DFT results

1. ordered Ga0.5Al0.5P [Pmm2]: PET-OMAD-S (machine-learned potential) V/N 20 Å^3/atom
2. Be4OsGe [F-43m]: SCAN V/N 9 Å^3/atom
3. Cu2Ti3O8 [C2/m]: SevenNet-l3i5 (machine-learned potential) V/N 11 Å^3/atom
4. Rb2Li4Ac2BiSb3 [Cm]: HSE06 V/N 32 Å^3/atom
5. Ti2CrRuN4 [P-6m2]: r²SCAN V/N 9 Å^3/atom
6. AlFe8 [I4/mmm]: r²SCAN (remark: doubtful) V/N 12 Å^3/atom
7. UCo2Ge2 [I4/mmm], +2.4% biaxial strain in the (001) plane: SevenNet-l3i5 (machine-learned potential) V/N 16 Å^3/atom [experiment: unstrained UCo2Ge2 (I4/mmm): volume = 15.81 Å³/atom (diffraction)]
8. NbS2 [P63/mmc]: rev-vdW-DF2 V/N 19 Å^3/atom